DFT results

Formula, Space group, System, Theory, Remark, Result, measured
In4Se3S, Pm, -, HSE06+D3(BJ), -, bulk modulus B 33 GPa, -
ordered Sc0.25In0.25Ga0.5N, P3m1, -, BEEF-vdW, -, calculated minimum direct band gap 1.066 eV, -
Al4N2PSb, Pm, +0.5% uniaxial strain along [001], r2SCAN, -, volume 16.2 Å³ per atom, -
ordered Sn0.2Ge0.8Se0.8Te0.2, R3m, +1.5% biaxial strain in the (0001) plane, SevenNet-l3i5 (machine-learned potential), -, volume 25.9 Å³ per atom, -
La4TeSe3Cl4, Fmm2, -, r²SCAN+D3(BJ), -, largest normal-mode wavenumber at the simulation cell's Brillouin-zone center 216.3 1/cm, -
ScInS3, P21/m, -, r²SCAN+D3(BJ), -, calculated minimum direct band gap 2.130 eV, -
BeNaAgSiSe4, I-4, "-2.4% uniaxial strain along [110], other dimensions held", HSE06, -, calculated minimum direct band gap 2.775 eV, -
MnNi5, Cmmm, on the lattice of TaNi5, AM05, -, magnetic moment 1.06 Bohr magnetons per atom, -
Pb2ZnSnTe4, P4mm, -, BLYP+SOC, -, electronic DOS in a window of about ±0.2 eV centered on the Fermi energy 0.200 states/eV per atom, -
ordered Cd0.75Hg0.25S0.25Te0.75, Pm, -, HSE06, -, shortest S–neighbor distance in the first coordination shell 2.578 Å; longest center-to-vertex distance in the S coordination polyhedron 2.639 Å, -
LaZnAsO, R-3m, -, PBEsol, -, heat of formation -1.87 eV atom⁻¹, -
Pb2BiNbO6, R3, on the lattice of Sn2BiNbO6, r²SCAN+rVV10, -, average nearest-neighbor distance ⟨d_NN⟩ 2.075 Å; ⟨d⟩ from the Pb site to its 3 NNs 2.246 Å, -
CdSiGeO5, C2/c, -, r2SCAN, -, frequency of the lowest Γ-point optical mode (negative values denote imaginary frequencies) 49.29 1/cm, -
In3GaAl3As7, R3m, -, r2SCAN, -, volume 25.2 Å³ per atom, -
RbNa2AgS2, Pnnm, -, r2SCAN, -, heat of formation -1.00 eV atom⁻¹, -
211 MAX phase V2AlC, -, +4.5% uniaxial strain along [1-100], PBEsol, -, electronic DOS in a window of about ±0.2 eV centered on the Fermi energy 0.585 states/eV per atom; ΔE vs. the undeformed cell 22.18 meV per atom; uniaxial stress (tension positive) 12.97 GPa, -
Ta3Mn3Ir3Al2Tl, Imm2, -, r2SCAN, -, average distance d_avg from Tl to the 8 nearest atoms 2.738 Å, -
SiP, C2/m, +3% uniaxial strain along [010], PET-MAD-S 1.6+D3(BJ) (machine-learned potential), -, volume 20.4 Å³ per atom, "unstrained SiP (Cmc21): volume = 20.64 Å³/atom (293 K, diffraction)"
cubic spinel CdIn2O4, -, "+1% uniaxial strain along [001], other dimensions held", PBE0, -, calculated minimum direct band gap 3.272 eV; ΔE vs. the undeformed cell 0.833 meV per atom; uniaxial stress (tension positive) 1.924 GPa, -
Cd3Zn3S2Se4, P3m1, -0.8% uniaxial strain along [1-100], Stillinger-Weber (force field), -, volume 24.1 Å³ per atom, -
Cd4SbAsI2, I-4, -, r2SCAN, -, largest normal-mode wavenumber at the simulation cell's Brillouin-zone center 231.8 1/cm; mixing energy relative to Cd2AsI and Cd2SbI in the I-42d structure 1.818 meV per atom, -
TiV2N, P4/nmm, -, SevenNet-l3i5 (machine-learned potential), without LO-TO splitting, ω_max(Γ) 737 1/cm, -
Ga3BP4, R3m, -, PBEsol, -, volume 17.9 Å³ per atom, -
AlN, P42/mnm, +1.5% uniaxial strain along [110], SCAN, -, ΔE vs. the undeformed cell 2.365 meV per atom; uniaxial stress (tension positive) 4.767 GPa, -
Ti4WZn3, P4/mmm, -, PBEsol, -, frequency of the lowest Γ-point optical mode (negative values denote imaginary frequencies) 86.85 1/cm; phonon-limited basal-plane resistivity at room temperature 30.82 μΩ cm; c-axis resistivity due to electron-phonon scattering at room temperature 65.67 μΩ cm; electron-phonon coupling parameter 0.310; electron mean free path λ (300 K) 4.763 nm, -
infinite-layer SrCuO2, -, +2.25% uniaxial strain along [100], r2SCAN, without LO-TO splitting, ω_max(Γ) 539 1/cm, "unstrained SrCuO2 (Cmcm): highest zone-centre phonon = 580 cm⁻¹ (single crystal, polarized far-infrared reflectivity fit)"
K2UO4, I4/mmm, -, r2SCAN, -, heat of formation -2.85 eV atom⁻¹, "formation enthalpy = -451.39 kcal/mol, or -2.7963 eV/atom (298 K, solution-reaction calorimetry)"
Ti3CoIr2Al6, Cmmm, at 20 GPa, HSE06, without LO-TO splitting, ω_max(Γ) 437 1/cm, -
MoRh, P4/mmm, -, r2SCAN, -, volume 14.5 Å³ per atom, -
ordered In0.25Al0.75Se, P6_3mc, -, DD-RSH-CAM, -, calculated band gap 2.11 eV, -
NbSn3S8, P-3m1, -, r²SCAN+D3(BJ), doubtful: the cell and its end members may not have kept one structure, mixing energy relative to SnS2 and NbS2 in the P-3m1 structure 66.24 meV per atom, -
HfCrPt4, Pmmm, -, PBEsol, not the ground state, frequency of the lowest Γ-point optical mode (negative values denote imaginary frequencies) 60.12 1/cm, -